DFT results

cotunnite (PbCl2) (Pnma), Sb substituting for Pb, 12.5% Sb / HSE06@PBE / computed widest band gap in the vicinity of the Fermi level 2.248 eV / computed E_LUMO − E_HOMO 1.563 eV / total magnetization of the cell 1 μ_B / largest atomic spin magnetic moment 0.318 μ_B [expt.: undoped PbCl2 (orthorhombic, Pnma): band gap = 4.86 eV (5 K, from n=1 and n=2 excitons, assumed hydrogenic, exciton series)]
HfSeS (P3m1), Al replacing Hf (Al(Hf)) (site 1 of 2), substituted fraction x = 1/8 / vdW-DF-cx (remark: doubtful) / computed widest band gap in the vicinity of the Fermi level 0.359 eV
MgPb3O4 (P4mm) / DFT (LDA) / computed widest band gap in the vicinity of the Fermi level 1.661 eV / computed E_LUMO − E_HOMO 1.661 eV
Ge3Si3N8 (P-6) / HSE06@PBE / computed widest band gap in the vicinity of the Fermi level 4.766 eV / computed E_LUMO − E_HOMO 4.766 eV
K4SnTe4 (P-43m), neutral Sn vacancy, 36-atom cell / HSE06+D3(BJ) / computed widest band gap in the vicinity of the Fermi level 0.998 eV / computed E_LUMO − E_HOMO 0.714 eV / total magnetization of the cell 4 μ_B / largest atomic spin magnetic moment 0.439 μ_B
KNaMg2F6 (P4/mmm), O replacing F (O(F)) (2-fold site), O doping level: 16.7% / revPBE+D3(BJ) / computed widest band gap in the vicinity of the Fermi level 5.279 eV / computed E_LUMO − E_HOMO 0.000 eV
2H-tin(IV) sulfide / HSE06@PBE / computed widest band gap in the vicinity of the Fermi level 2.152 eV / computed E_LUMO − E_HOMO 2.152 eV [expt.: band gap = 2.22 eV (CdI2 type, single crystal, 300 K, indirect, allowed transitions, optical absorption)]
titania (TiO2) (I4_1/amd), +2.4% biaxial strain in the (001) plane / PBEsol+U / computed widest band gap in the vicinity of the Fermi level 3.422 eV / computed E_LUMO − E_HOMO 3.422 eV [expt.: unstrained TiO2 (rutile, P42/mnm): band gap = 3.03 eV]
Cd4S3Se (P3m1), neutral Se vacancy, 32-atom cell / PBE0@PBE / computed widest band gap in the vicinity of the Fermi level 2.373 eV / computed E_LUMO − E_HOMO 2.373 eV
WSSe, two-dimensional crystal / GLLB-SC / computed widest band gap in the vicinity of the Fermi level 2.476 eV / computed E_LUMO − E_HOMO 2.476 eV
CdI2-type magnesium dichloride / r²SCAN+rVV10 / computed widest band gap in the vicinity of the Fermi level 6.307 eV / computed E_LUMO − E_HOMO 6.307 eV [expt.: MgCl2 (R-3m): band gap = 9.2 eV]
IGZO (InGaZnO4) (Imma), neutral Zn-on-In antisite (Zn(In)), 28-atom host supercell / DFT-HSE06 / computed widest band gap in the vicinity of the Fermi level 2.541 eV / computed E_LUMO − E_HOMO 0.000 eV / total magnetization of the cell 1 μ_B / largest atomic spin magnetic moment 0.138 μ_B [expt.: undoped InGaZnO4 (R-3m): band gap = 3.27 eV (powder, optical gap)]